NbS2 (space group P42/mnm), at 2.5 GPa by PBEsol → lattice constant a 5.967 Å, lattice constant c 3.267 Å, density 4.483 g/cm³, mean distance to the nearest neighbour 2.400 Å, mean distance from the S site to its 3 nearest neighbours 2.420 Å; vs expt.: NbS2 (phase not stated) at ambient pressure: density 4.4 g/cm³
KZn₂BO₃Cl₂ (space group No. 155) by PBEsol → lowest optical phonon at the zone centre (negative if imaginary) 44.09 cm⁻¹, mean electronic relative permittivity 2.542, long-wavelength refractive index (mean over directions) 1.594, birefringence (extraordinary less ordinary index) -0.006
HgGa₄P₄Se (space group No. 160) by MS0 → hole mass (harmonic mean over directions) 0.318 m_e
Li₃PTeSe₃ (space group No. 8) by HSE06 → lowest optical phonon at the zone centre (negative if imaginary) 48.37 cm⁻¹
Zn4SSe2Te (space group P4/mmm) by BEEF-vdW → volume 21 Å³/atom
ordered In₀.₅Ga₀.₅S (space group No. 11) by HSE06 → calculated band gap 1.5 eV
MgGa₂SnAs₄ (space group No. 121) by PBE0 → bulk modulus 63 GPa
Be₂Cd₃STe₄ (space group No. 44) by r2SCAN → longest distance from Cd to its first shell of neighbours 2.844 Å
Ga₂GeS (space group No. 122) by GAM → formation energy -0.3 eV/atom
W₃TiCN₃ (space group No. 99) by BEEF-vdW (remark: doubtful: it includes the strain energy of another functional's geometry) → formation energy -0.3 eV/atom
MgCdZn3Se5 (space group R3m) by PBEsol → bulk modulus 57 GPa
Ba₅In (space group No. 123), +2.4% biaxial strain in the (100) plane, other dimensions held by PBEsol (remark: without LO-TO splitting) → highest zone-center phonon frequency 83 cm-1
BeS (space group No. 164), -2% biaxial strain in the (0001) plane by PBEsol+D3(BJ) → volume 14 Å³/atom
RbZnI3 (space group Cmc21) by PBEsol → mean electronic relative permittivity 3.712, long-wavelength refractive index (mean over directions) 1.927
ordered TiPtS₁.₅Se₂.₅ (space group No. 6), +2.25% uniaxial strain along [001], other dimensions held by r²SCAN+D3(BJ) (remark: without LO-TO splitting) → highest zone-center phonon frequency 341 cm-1
CaI₂ (space group No. 166) by M05 → calculated band gap 5.6 eV; vs expt.: CaI2 (P-3m1): band gap 6.0 eV
K₂RuClBr₅ (space group No. 107) by PBEsol → density of states within about 0.2 eV of the Fermi level 0.562 states/eV per atom, spin polarisation near the Fermi level -99.21 %, largest spin moment on one atom 1.284 μB
NbIr₂Cu (space group No. 123) by WC → density of states within about 0.2 eV of the Fermi level 0.249 states/eV per atom, mean Fermi velocity 5.041 10⁵ m/s
ordered MgGeAs₁.₅P₀.₅ (space group No. 5) by r2SCAN → density 3.893 g/cm³, mean distance to the nearest neighbour 2.428 Å, lattice constant a 12.41 Å, lattice constant b 5.932 Å, lattice constant c 5.891 Å, β of the conventional cell 117.9 °
ScLu3Zr2 (space group P-62m) by SevenNet-l3i5 (machine-learned potential) (remark: without LO-TO splitting) → highest zone-center phonon frequency 106 cm-1
Rh₃P₃I₄Cl₂ (space group No. 8) by MACE-MPA-0+D3(BJ) (machine-learned potential) → highest zone-centre vibration of the computed cell 442.2 cm⁻¹, energy of mixing from RhPCl2 and RhPI2 in the P3m1 structure 15.49 meV/atom
TiSi₄C₅ (space group No. 82), +2.4% biaxial strain in the (001) plane by PET-MAD-S 1.6 (machine-learned potential) → energy relative to the unstrained cell 12.24 meV/atom, mean in-plane stress, positive in tension 7.418 GPa
ordered Cs₀.₈K₀.₂F (space group No. 79) by r2SCAN → volume 25 Å³/atom
Li₂GeMoN₄ (space group No. 82) by r²SCAN+rVV10 → formation energy -0.6 eV/atom
Y₅P (space group No. 12) by HSE06 → density of states within about 0.4 eV of the Fermi level 1.008 states/eV per atom
Au₂CaSiTe₄ (space group No. 121) by r2SCAN → density 6.249 g/cm³, mean distance to the nearest neighbour 2.658 Å, lattice constant a 6.713 Å, lattice constant c 11.47 Å, mean distance from the Ca site to its 4 nearest neighbours 3.095 Å
IO₂F (space group No. 9), +3% biaxial strain in the (010) plane by QSGW → calculated band gap 5.0 eV
ZrNiSi (space group P4/nmm) by PBEsol → elastic constant C33 308.7 GPa, elastic constant C44 97.24 GPa, Drude plasma energy (mean over directions) 3.118 eV, Drude plasma energy (in the basal plane) 3.406 eV, Drude plasma energy (along c) 2.445 eV, resistivity times mean free path, ρλ (mean over directions) 16.82 10⁻¹⁶ Ω m²
rock-salt InP, -2.25% uniaxial strain along [111] by GFN1-xTB (tight binding) → volume 20 Å³/atom; vs expt.: unstrained InP (F-43m): volume 25.03 Å³/atom (diffraction)
LiThNS (space group No. 166) by PBEsol → hole mass (harmonic mean over directions) 1.035 m_e, shear modulus (Hill average) 50.44 GPa, Young's modulus (Hill average) 128.0 GPa, elastic constant C11 175.5 GPa, elastic constant C12 80.63 GPa
VNi5 (space group C2/m), +1.5% uniaxial strain along [001] by HSE06 → density of states within about 0.2 eV of the Fermi level 0.516 states/eV per atom, energy relative to the unstrained cell 1.351 meV/atom, uniaxial stress, positive in tension 2.739 GPa
Ag₂HgSnTe₄ (space group No. 121) by PBEsol → elastic constant C44 19.47 GPa, Poisson's ratio (Hill average) 0.367, longitudinal speed of sound in a polycrystal 3.078 km/s, transverse speed of sound in a polycrystal 1.412 km/s, elastic Debye temperature 147.9 K